Computed values

Al₇P₆Sb (R3m, No. 160)
functional: DFT-HSE06
computed minimum vertical band gap: 1.424 eV

ordered HgS₀.₈Se₀.₂ (I4/mmm, No. 139)
functional: PET-OMAD-S (machine-learned potential)
G_Hill: 23.94 GPa
isotropic Young's modulus in the Voigt–Reuss–Hill (VRH) scheme: 64.95 GPa
C11: 106.3 GPa
C12: 63.17 GPa
C13: 56.29 GPa
C33: 115.3 GPa

AgAlS₂ (P3m1, No. 156)
functional: WC
V/N: 18.0 Å3/atom
experimental value: volume = 18.14 Å³/atom (diffraction)

ordered ZnSe₀.₂₅S₀.₅Te₀.₂₅ (I4̄, No. 82)
functional: DFT-PBEsol
softest optical mode frequency at q = 0 (negative if unstable): 70.10 cm⁻¹
average ε∞: 7.265
orientationally averaged refractive index in the long-wavelength limit: 2.695
refractive index difference ne − no: 0.018

BN (P6̄m2, No. 187)
functional: rev-vdW-DF2
relative total energy (P63/mmc phase taken as zero): -0.44 meV per atom

Nb₅Ru (P4/mmm, No. 123), uniaxially strained by +0.8% along [100]
functional: DFT-r2SCAN
softest optical mode frequency at q = 0 (negative if unstable): 77.53 cm⁻¹

TaNbP2O10 (Amm2)
functional: DFT-r2SCAN
remark: without LO-TO splitting
highest-frequency Γ mode without LO–TO splitting: 1102 cm⁻¹

Ca₆Se₈Zr (Fm3̄m, No. 225)
functional: DFT-PBEsol
softest optical mode frequency at q = 0 (negative if unstable): 73.21 cm⁻¹
average ε∞: 6.223
mean κ_lat (T = 300 K): 4.154 W m-1 K-1
mean phonon thermal conductivity κph at 300 K, excluding phonon-isotope scattering: 4.276 W m-1 K-1
orientationally averaged refractive index in the long-wavelength limit: 2.495
refractive index difference ne − no: 0.000

Cu₂Ni (P3̄m1, No. 164), uniaxially strained by +0.75% along [112̄0]
functional: DFT-r2SCAN
V/N: 11.1 Å3/atom

Pb4CdHgS4Se2 (P1)
functional: MS1
V/N: 27.7 Å3/atom

ordered Ba₁.₅Sr₀.₅Ag₂Se₃ (Cm, No. 8)
functional: DFT-HSE06
average distance d_avg from Ba to the 11 nearest atoms: 3.533 angstrom
average distance d_avg from Sr to the 11 nearest atoms: 3.417 angstrom

Ta2SiC (R-3m)
functional: DFT-r2SCAN
basal-plane ρλ: 6.762 10⁻¹⁶ Ω m²
ρ0λ along c: 8.769 10⁻¹⁶ Ω m²